DFT results

r2SCAN run on MnPt5Ni6 [P4/mmm], -2% (001) biaxial strain finished: net magnetic moment = 0.87 μB per atom
PET-OMAD-S (machine-learned potential) run on BaReO3 [P63mc], -1% (0001) biaxial strain finished: energy relative to the unstrained cell = 1.183 meV/atom, mean in-plane stress, positive in tension = -1.288 GPa
HSE06 run on Sn2Ge2P2IBr, sheet, under an in-plane biaxial strain of +1.5% (remark: doubtful) finished: ionization potential = 5.56 eV
PBE run on HfTiVN3 [P3m1], -0.8% (11-20) biaxial strain (remark: doubtful) finished: volume = 10.0 Å³ per atom
PBEsol run on Hf3TiO8 [Amm2] finished: lattice constant a = 3.512 Å, lattice constant b = 7.019 Å, lattice constant c = 10.27 Å, density = 9.336 g/cm³, mean distance to the nearest neighbour = 1.998 Å
PET-MAD-S 1.6 (machine-learned potential) run on Ca2Y2CBi2 [P-6m2] finished: elastic constant C44 = 32.54 GPa
SevenNet-l3i5+D3(BJ) (machine-learned potential) run on Ti2PtNiGe2 [P-4m2] finished: shear modulus (Hill average) = 49.40 GPa, Young's modulus (Hill average) = 135.2 GPa, elastic constant C11 = 231.7 GPa, elastic constant C12 = 123.2 GPa, elastic constant C13 = 148.3 GPa, elastic constant C33 = 235.4 GPa
r2SCAN+D3(BJ) run on TeI2 (tellurium(II) iodide) [P42/mnm], under 1 GPa pressure finished: calculated band gap = 0.66 eV
LDA run on AlB2-type HfB2 [P6/mmm], +2.4% biaxial strain in the (0001) plane finished: volume = 9.8 Å³ per atom [measured: unstrained HfB2 (P6/mmm): volume = 9.90 Å³/atom (diffraction)]
RPBE run on Al2PSb [R3m], under 2 GPa pressure finished: calculated band gap = 0.44 eV
PET-OMAD-S (machine-learned potential) run on Ca2NCl (calcium nitride chloride) [R-3m], under uniaxial strain of -3% in the [0001] direction finished: energy relative to the unstrained cell = 4.962 meV/atom, uniaxial stress, positive in tension = -2.819 GPa
PBEsol run on Ag5CuSn2 [Pmm2] finished: volume = 17.5 Å³ per atom
PBEsol run on TiNb6N7 [R-3m] finished: formation energy = -1.32 eV per atom
HSE06@PBE run on SnGe4Te5 [Cm], -1.2% (001) biaxial strain (remark: doubtful: the step to a band edge, which was taken from another method's bands, may not hold here) finished: calculated band gap = 0.62 eV
PBE run on PtNi3 [P2/m], under 4 GPa pressure finished: volume = 12.2 Å³ per atom
PBEsol run on In2PAs [P-4m2], under uniaxial strain of -1% in the [001] direction finished: lowest optical phonon at the zone centre (negative if imaginary) = 55.54 cm⁻¹